Computed values

[PBEsol] hexagonal VB2, under biaxial strain of -0.8% in the (0001) plane: density of states within about 0.2 eV of the Fermi energy = 0.395 states/eV per atom, average Fermi velocity = 5.025 10⁵ m/s, energy difference ΔE with respect to the unstrained lattice = 2.320 meV per atom, average in-plane normal stress (+ tensile, − compressive) = -6.306 GPa
[MS-PBEl] Ca3TaO6 in C2/m, under biaxial strain of +4.5% in the (100) plane: density of states within about 0.2 eV of the Fermi energy = 0.851 states/eV per atom
[HSE06] ordered ZnGa0.5Al0.5 in C2/m, under biaxial strain of -2.4% in the (001) plane (remark: doubtful: the k-mesh, or the interpolation on it, may be too coarse): density of states within about 0.2 eV of the Fermi energy = 0.257 states/eV per atom, average Fermi velocity = 15.25 10⁵ m/s
[TASK] D019 Ti3Sn in P63/mmc, -1% biaxial strain in the (0001) plane (remark: doubtful: the average over energy may be far from the value at the Fermi level itself, and can even change the other way): density of states within about 0.2 eV of the Fermi energy = 0.947 states/eV per atom
[HSE06+D3(BJ)] MnFeSe2 in P-4m2, uniaxial strain ε = -1.5% along [001]: density of states within about 0.2 eV of the Fermi energy = 0.238 states/eV per atom, spin polarisation of the electronic states near the Fermi level = 83.63 %, maximum local spin moment = 3.972 Bohr magnetons
[AM05] IrNi5 in P-62m: density of states within about 0.2 eV of the Fermi energy = 1.600 states/eV per atom, spin polarisation of the electronic states near the Fermi level = -54.20 %, maximum local spin moment = 0.702 Bohr magnetons
[mBEEF] NpSe2 in P4/nmm: density of states within about 0.2 eV of the Fermi energy = 2.037 states/eV per atom, spin polarisation of the electronic states near the Fermi level = 92.46 %, maximum local spin moment = 3.932 Bohr magnetons
[r2SCAN] Ti6CrSb2 in Amm2, uniaxial strain ε = +2% along [001]: density of states within about 0.2 eV of the Fermi energy = 0.973 states/eV per atom
[r2SCAN] PbAg2AlSe4 in I222: density of states within about 0.2 eV of the Fermi energy = 0.304 states/eV per atom
[r2SCAN] SrRuO3 in Imma: density of states within about 0.2 eV of the Fermi energy = 0.243 states/eV per atom, spin polarisation of the electronic states near the Fermi level = -98.46 %, maximum local spin moment = 1.427 Bohr magnetons; vs measured: SrRuO3 (Pnma): ordered moment 1.4 μB (for Ru, neutron powder diffraction)
[HSE12s] Ni3Au in I4/mmm, fixed Ni3Cu cell (remark: doubtful: the run may have ended in a false, metastable or unconverged electronic or spin state): density of states within about 0.2 eV of the Fermi energy = 0.271 states/eV per atom, spin polarisation of the electronic states near the Fermi level = -38.31 %, maximum local spin moment = 0.971 Bohr magnetons
[OFR2] CoNiCu3 in Imm2, under 10 GPa: density of states within about 0.2 eV of the Fermi energy = 0.713 states/eV per atom, spin polarisation of the electronic states near the Fermi level = -48.77 %, maximum local spin moment = 1.640 Bohr magnetons
[HSE06] Cr2Ru in Fd-3m: density of states within about 0.2 eV of the Fermi energy = 0.597 states/eV per atom
[PBEsol] LaCr2Ga2 in I4/mmm: density of states within about 0.2 eV of the Fermi energy = 0.885 states/eV per atom, maximum local spin moment = 2.767 Bohr magnetons
[MVS] WCo3 in P-6m2: density of states within about 0.2 eV of the Fermi energy = 0.900 states/eV per atom, average Fermi velocity = 3.150 10⁵ m/s, spin polarisation of the electronic states near the Fermi level = -51.42 %, maximum local spin moment = 1.925 Bohr magnetons
[AM05] Ba4RhP in C2/m, under biaxial strain of +1.6% in the (001) plane: density of states within about 0.2 eV of the Fermi energy = 0.694 states/eV per atom
[HSE06] Pt3AgCu4 in Pmm2, uniaxial strain ε = -1% along [010]: density of states within about 0.2 eV of the Fermi energy = 0.327 states/eV per atom, energy difference ΔE with respect to the unstrained lattice = 0.403 meV per atom, uniaxial tensile stress (negative in compression) = -0.780 GPa
[r2SCAN] Co2Pd3Fe in Pmm2, uniaxially strained by -1.5% along [001], zero transverse strain: density of states within about 0.2 eV of the Fermi energy = 0.786 states/eV per atom, spin polarisation of the electronic states near the Fermi level = -68.91 %, maximum local spin moment = 3.232 Bohr magnetons
[vdW-DF-cx] Bi3S4 in R-3m, under biaxial strain of -1.6% in the (0001) plane: density of states within about 0.2 eV of the Fermi energy = 0.338 states/eV per atom
[LAK] Sc6CN2 in C2/m: density of states within about 0.2 eV of the Fermi energy = 0.572 states/eV per atom
[HISS] Ta5Al in C2/m, under 6 GPa: density of states within about 0.2 eV of the Fermi energy = 0.486 states/eV per atom
[PBEsol] IrNi2Si4 in R-3m: density of states within about 0.2 eV of the Fermi energy = 0.304 states/eV per atom, G_Hill = 69.77 GPa, Young's modulus E in the Hill approximation = 185.3 GPa, elastic modulus C11 = 248.5 GPa, elastic modulus C12 = 175.5 GPa, elastic modulus C13 = 97.20 GPa
[GAM] ordered Hf2In0.5Al0.5 in Cmmm, fixed Hf4InSn cell: density of states within about 0.2 eV of the Fermi energy = 0.573 states/eV per atom
[LDA (VWN)] WGaP in C2, +4.5% biaxial strain in the (001) plane: density of states within about 0.2 eV of the Fermi energy = 0.337 states/eV per atom
[LAK] LaIrAs in I41md, uniaxial strain ε = -4.5% along [100] (remark: doubtful: the average over energy may be far from the value at the Fermi level itself, and can even change the other way): density of states within about 0.2 eV of the Fermi energy = 0.493 states/eV per atom
[WC] Pt3IrGe4 in C2/m: density of states within about 0.2 eV of the Fermi energy = 0.336 states/eV per atom
[r2SCAN-L] MgAlBr6 in Fm-3m: density of states within about 0.2 eV of the Fermi energy = 0.773 states/eV per atom
[LDA (VWN)] Ti2Co in I4/mmm: density of states within about 0.2 eV of the Fermi energy = 0.943 states/eV per atom, average Fermi velocity = 2.592 10⁵ m/s, maximum local spin moment = 0.000 Bohr magnetons
[HSE06] Fe7Pd in Pmmm: density of states within about 0.2 eV of the Fermi energy = 0.362 states/eV per atom, spin polarisation of the electronic states near the Fermi level = -43.33 %, maximum local spin moment = 3.248 Bohr magnetons
[SG4] orthorhombic SrCuO2: density of states within about 0.2 eV of the Fermi energy = 0.173 states/eV per atom
[PBEsol] NbPtCu4 in F-43m, under biaxial strain of +1.2% in the (001) plane: density of states within about 0.2 eV of the Fermi energy = 0.605 states/eV per atom, energy difference ΔE with respect to the unstrained lattice = 3.683 meV per atom, average in-plane normal stress (+ tensile, − compressive) = 3.913 GPa
[GAM] Mg5Sn2 in C2/m (remark: doubtful): density of states within about 0.2 eV of the Fermi energy = 0.424 states/eV per atom